First-principles data

| crystal | symmetry | system | method | result | measured |
|---|---|---|---|---|---|
| Mo3S4Se2 | Cm | at 4 GPa | GW (G₀W₀@HSE06) | computed lowest direct bandgap 1.574 eV | - |
| TaTiSi₄ | P2/c | - | r2SCAN meta-GGA | lattice parameter a 4.785 Å; unit-cell edge length b 8.293 Å; c 4.917 Å; density 6.654 g/cm3; mean nearest-neighbour (NN) spacing 2.533 Å; β angle of the conventional unit cell 119.2 degrees | - |
| TiHf₂VO₈ | C222 | +2% biaxial strain in the (100) plane | DFT-LDA | net spin moment 0.08 μB per atom | - |
| BiNbO₄ | Cmc2₁ | - | r2SCAN meta-GGA | average volume per atom 13.9 Å³ per atom | BiNbO4 (P-1): volume = 13.55 Å³/atom (diffraction) |